* Ba2Co(SO3)3 [P-1]: r²SCAN+U formation energy -2.1 eV per atom
* PtZnF6 [R-3, no. 148]: r²SCAN formation energy -2.0 eV per atom
* ScCuTe2 [R3m, no. 160]: r²SCAN formation energy -0.9 eV per atom
* Ni3Co2 [I4/mmm, no. 139]: GGA-PBEsol formation energy 0.0 eV per atom
* C6ON4 [P21/c, no. 14]: HSE06+D3 formation energy 0.6 eV per atom
* Ta3Li4TeO12 [P1, no. 1]: r²SCAN formation energy -2.5 eV per atom
* Au2La [P6/mmm, no. 191], spin-restricted: r²SCAN formation energy -0.9 eV per atom
* ζ-Nb2O5: r²SCANh formation energy -2.9 eV per atom [expt.: Nb2O5 (high-temperature form, P2/m): formation enthalpy -454 kcal/mol (298 K)]
* bcc Ta, spin-restricted: r²SCAN formation energy 0.0 eV per atom
* andalusite (Al2SiO5): HSE06 formation energy -3.1 eV per atom [expt.: formation enthalpy -2592 kJ/mol, or -3.358 eV/atom (298 K, NIST-JANAF thermochemical tables)]
* ZnBa2N2 [I4/mmm, no. 139]: B3LYP formation energy -0.5 eV per atom
* rock-salt SnSb [Fm-3m, no. 225]: r²SCAN formation energy 0.0 eV per atom
* In3S4 [Fd-3m, no. 227]: r²SCAN formation energy -0.7 eV per atom
* BiHgSb [R3m, no. 160]: r²SCAN+rVV10 formation energy 0.1 eV per atom
* Fe4Mn2BaO11 [Cc, no. 9]: r²SCAN+U formation energy -2.0 eV per atom
* Cr2Nb2C3 [C2/m, no. 12]: r²SCAN formation energy -0.4 eV per atom
* Ir2CeGe2 [P4/nmm, no. 129]: r²SCAN formation energy -0.9 eV per atom
* GdTlK2I6 [C2, no. 5]: r²SCAN+rVV10 formation energy -1.4 eV per atom
* Al2Ag4Y [I4/mmm, no. 139]: r²SCAN formation energy -0.3 eV per atom
* Pb3In2Cd [Cmmm, no. 65]: r²SCAN formation energy 0.0 eV per atom
* W2Rb2O7 [P21/c, no. 14]: r²SCAN+U formation energy -2.3 eV per atom
* HfIn2S3 [P21/m, no. 11]: r²SCAN formation energy -1.1 eV per atom
* Ni3La7 [P63mc, no. 186]: GGA-PBEsol formation energy -0.2 eV per atom
* YGeH [Cmcm, no. 63]: r²SCAN formation energy -0.8 eV per atom